Calculated properties

According to HSEsol, CdZnS$_{2}$ [P3m1] has a theoretical maximum gap around the Fermi energy of 2.358 eV and a theoretical ε(lowest unoccupied) − ε(highest occupied) of 2.358 eV. At the DFT-PBE level, GeSi2N4 [Cc] shows a theoretical maximum gap around the Fermi energy of 3.425 eV and a theoretical ε(lowest unoccupied) − ε(highest occupied) of 3.425 eV. At the rVV10 level, a neutral vacant Sb site (VSb) (site 2 of 2) in GeBi$_{2}$Sb$_{2}$Te$_{7}$ [P3m1] (36 atoms per supercell) shows a theoretical maximum gap around the Fermi energy of 0.388 eV and a theoretical ε(lowest unoccupied) − ε(highest occupied) of 0.000 eV. According to DFT (LDA), Mg$_{2}$Zn$_{5}$O$_{7}$ [R3m] has a theoretical maximum gap around the Fermi energy of 1.204 eV and a theoretical ε(lowest unoccupied) − ε(highest occupied) of 1.204 eV. When WMoS4 (alloy, P63/mmc) is measured, the band gap is 1.4 eV (photoluminescence at ambient conditions). At the PBE+D3(BJ) level, WMoS4 [P-3m1] shows a theoretical maximum gap around the Fermi energy of 0.781 eV and a theoretical ε(lowest unoccupied) − ε(highest occupied) of 0.781 eV. At the HSEsol level, substitutional P on the O site (PO) (next to 1 Nb and 1 Ta) in TaNbO$_{5}$ [P2$_{1}$/m] (substitution level 1/20) shows a theoretical maximum gap around the Fermi energy of 1.753 eV, a theoretical ε(lowest unoccupied) − ε(highest occupied) of 1.753 eV, a net μ$_{spin}$ per cell of 1 μB and a highest spin moment of any atom of 0.430 μB. At the DFT-PBE level, Ba4Nb2O9 [P63/m] shows a theoretical maximum gap around the Fermi energy of 3.664 eV and a theoretical ε(lowest unoccupied) − ε(highest occupied) of 3.664 eV. When undoped WSe2 (layer-type, P63/mmc) is measured, the band gap is 1.2 eV. According to HSE06@PBE, substitutional S on the Se site (SSe) in 2H-WSe$_{2}$ [P6$_{3}$/mmc] (substitution level 1/16) has a theoretical maximum gap around the Fermi energy of 1.310 eV and a theoretical ε(lowest unoccupied) − ε(highest occupied) of 1.310 eV. At the DFT-r2SCAN level, a neutral vacant Zn site (VZn) in double perovskite Ba$_{2}$ZnWO$_{6}$ (40 atoms per supercell) shows a theoretical maximum gap around the Fermi energy of 3.338 eV and a theoretical ε(lowest unoccupied) − ε(highest occupied) of 0.000 eV. According to WC, substitutional Si on the Al site (SiAl) in AlGa$_{3}$P$_{4}$ [P$\bar{4}$3m] (substitution level 1/4) has a theoretical maximum gap around the Fermi energy of 1.455 eV and a theoretical ε(lowest unoccupied) − ε(highest occupied) of 0.000 eV. At the HSEsol level, Al$_{2}$PAs [Cm] shows a theoretical maximum gap around the Fermi energy of 2.091 eV and a theoretical ε(lowest unoccupied) − ε(highest occupied) of 2.091 eV. At the HSE06@PBE level, a neutral Si antisite on the Ge site (SiGe) (site 1 of 3) in Ge$_{3}$Si [P$\bar{1}$] (32 atoms per supercell) shows a theoretical maximum gap around the Fermi energy of 1.020 eV and a theoretical ε(lowest unoccupied) − ε(highest occupied) of 1.020 eV. At the DFT-PBEsol level, substitutional Bi on the Sn site (BiSn) in Sn$_{3}$SiO$_{8}$ [R$\bar{3}$] (substitution level 1/6) (remark: doubtful: the moment doesn't fit the electron count, so bands are partly filled on this k-mesh) shows a theoretical maximum gap around the Fermi energy of 1.138 eV and a theoretical ε(lowest unoccupied) − ε(highest occupied) of 0.000 eV. At the DFT-PBEsol level, a neutral vacant Ge site (VGe) (site 2 of 3) in a sheet of GeP (36 atoms per supercell) (remark: doubtful: the moment doesn't fit the electron count, so bands are partly filled on this k-mesh) shows a theoretical maximum gap around the Fermi energy of 0.833 eV and a theoretical ε(lowest unoccupied) − ε(highest occupied) of 0.000 eV. According to DFT-r2SCAN, neutral Ne in an interstitial position (Ne$_{\mathrm{i}}$) in vacancy-ordered double perovskite Cs$_{2}$SnI$_{6}$ (36 atoms per supercell) has a theoretical maximum gap around the Fermi energy of 2.273 eV and a theoretical ε(lowest unoccupied) − ε(highest occupied) of 0.542 eV. As measured, Cu2CdSnS4 (I-42m) has a band gap of 1.24 eV (stannite, 300 K, direct, average or recommended value). According to DFT-PBEsol, stannite Cu$_{2}$CdSnS$_{4}$ [I$\bar{4}$2m] has a theoretical maximum gap around the Fermi energy of 0.383 eV and a theoretical ε(lowest unoccupied) − ε(highest occupied) of 0.018 eV.